First-principles data

K3P in Fm-3m | DFT (PBEsol) | V/N 30 Å³ per atom
CdZn2Se2Te in P3m1 | Stillinger-Weber (force field) | elastic stiffness c44 23.27 GPa | Voigt-Reuss-Hill Poisson ratio ν_VRH 0.304 | isotropic aggregate V_P 4.229 km/s | shear sound speed (polycrystalline) 2.243 km/s | θ_D from the mean sound velocity 251.4 K
BP (boron monophosphide) in P63/mmc | SevenNet-l3i5 (machine-learned potential) (remark: doubtful: it relaxed to a cell whose proportions differ from the given one's by over 8%) | energy relative to zinc blende 1182 meV atom⁻¹
L10 NiCu | vdW-DF-cx (remark: doubtful) | density of electronic states g(E) within roughly 0.2 eV on either side of the Fermi level 1.133 states/eV per atom
ZnTe (zinc telluride) | DFT (PBEsol) | isotropic aggregate V_P 3.817 km/s | shear sound speed (polycrystalline) 2.064 km/s | θ_D from the mean sound velocity 226.1 K; vs lab value: longitudinal speed of sound = 3.8 km/s (298 K), Debye temperature = 226 K (sphalerite, 0 K)
diamond cubic elemental tin | DFT (PBEsol) (remark: without LO-TO splitting) | highest-frequency Γ mode without LO–TO splitting 181 cm^-1; vs lab value: Sn (alpha (diamond cubic), Fd-3m): highest zone-centre phonon = 196.7 cm⁻¹ (film, 300 K, Raman mapping)
B2NAs in P-4m2, +1% (100) biaxial strain | DFT (PBEsol) | bulk modulus 193 GPa
B2 MgAu, -2.4% axial strain along [001] at fixed cross-section | EAM (force field) | total energy per atom referenced to zero strain 3.101 meV atom⁻¹ | σ_uniaxial (tensile > 0) -2.223 GPa
γ-titanium monoaluminide, +1.5% (001) biaxial strain | DFT (PBEsol) | density of electronic states g(E) within roughly 0.2 eV on either side of the Fermi level 0.908 states/eV per atom | Fermi-surface average of v_F 3.674 10⁵ m/s | directionally averaged bare plasma frequency 4.829 eV | Drude ħω_p (ab-plane component) 4.998 eV | c-axis Drude plasma frequency 4.473 eV | orientation-averaged ρλ product 8.827 10⁻¹⁶ Ω m²
2H-SnS2 in P-3m1 | r2SCAN+D3(BJ) | computed E_g^dir 2.250 eV; vs lab value: smallest direct gap = 2.88 eV (CdI2 type (C6), direct transition, optical absorption)
NbMo2 in P-3m1 | PET-MAD-S 1.6 (machine-learned potential) | V/N 16 Å³ per atom
BGaAl2N4 in I-4 | PET-OMat-S (machine-learned potential) | modulus of rigidity (Hill average) 145.7 GPa | isotropic Young's modulus in the Voigt–Reuss–Hill (VRH) scheme 356.7 GPa | elastic stiffness c11 348.9 GPa | elastic stiffness c12 149.2 GPa | elastic stiffness c13 153.5 GPa | elastic stiffness c33 332.0 GPa